LiBePO4 (space group I-4) by r²SCAN → V/N 10 Å3/atom
CoFe2O2F4 (space group P42/mnm) by r²SCAN+U → V/N 11 Å3/atom
PbSn2IF5 (space group No. 8) by optB86b-vdW → V/N 20 Å3/atom
FeAl (space group I4/mmm) by r²SCAN → V/N 13 Å3/atom [experiment: FeAl (Pm-3m): volume = 12.32 Å³/atom (diffraction)]
Cs7Tl5In2 (space group No. 8) by PBE → V/N 57 Å3/atom
Pt2BiSb (space group No. 187) by r²SCAN → V/N 22 Å3/atom
Li8NdC (space group No. 139) by r²SCAN+rVV10 → V/N 21 Å3/atom
Rb2Mo7O22 (space group No. 1) by r²SCAN → V/N 17 Å3/atom
K2BeS2 (space group No. 72) by HSE06 → V/N 24 Å3/atom
LiBaBi (space group No. 187) by r²SCAN → V/N 34 Å3/atom
LaVO4 (space group No. 125), no spin by PBE → V/N 14 Å3/atom [experiment: LaVO4 (P21/c): volume = 13.91 Å³/atom (diffraction)]
LiAl(PO4)F (space group P-1) by r²SCAN → V/N 10 Å3/atom
Zn2Al2TaN5 (space group Cmc21) by r²SCAN → V/N 12 Å3/atom
Ca2Sc2CSb2 (space group I4/mmm) by r²SCAN+rVV10 → V/N 23 Å3/atom
BaCu2SiP3 (space group No. 40), no spin by r²SCAN → V/N 19 Å3/atom
Na2MnSiSe4 (space group I-4) by r²SCAN → V/N 27 Å3/atom